Calculated properties

Crystal, Symmetry, System, Functional, Remark, Result, measured
rutile-type SiO2, -, "ε_[100] = -1.5%, uniaxial", DFT-PBEsol, -, volume 8 Å³ per atom, unstrained SiO2 (P42/mnm): volume = 7.75 Å³/atom (diffraction)
MnP-type NiSi, -, "ε_[010] = +1%, uniaxial", DFT-r2SCAN, -, density of states within about 0.2 eV of the Fermi level 0.228 states/eV per atom, -
tetragonal barium zirconium tin oxide (Ba6ZrSnO2), "P4/mmm, #123", -, DFT (LDA), -, density of states within about 0.2 eV of the Fermi level 1.149 states/eV per atom, -
chalcopyrite CuGaSe2, I-42d, +1% uniaxial strain along [110], DFT-PBEsol, -, lattice constant a 5.603 Å; lattice constant c 11.01 Å; density 5.595 g/cm³; mean distance to the nearest neighbour 2.398 Å; shortest distance from Se to its first shell of neighbours 2.386 Å; longest distance from Se to its first shell of neighbours 2.439 Å, "unstrained CuGaSe2 (I-42d): a = 5.618 Å; unstrained CuGaSe2 (chalcopyrite, I-42d): density = 5.45 g/cm³"
hexagonal titanium silicide (TiSi), "P63/mmc, #194", -, DFT-PBE, -, volume 21 Å³ per atom, -
YSc3AlN5, Imm2, +1.2% biaxial strain in the (010) plane, DFT-r2SCAN, -, longest distance from Y to its first shell of neighbours 2.409 Å; strain normal to the (010) plane -0.738 %, -
rhombohedral NiAgPI, "R3m, #160", -, WC, -, density of states within about 0.2 eV of the Fermi level 0.540 states/eV per atom; mean Fermi velocity 3.371 10⁵ m/s, -
rhombohedral intermetallic PtFe, "R-3m, #166", -, MEAM (force field), not the ground state, volume 14 Å³ per atom, PtFe (P4/mmm): volume = 13.70 Å³/atom (diffraction)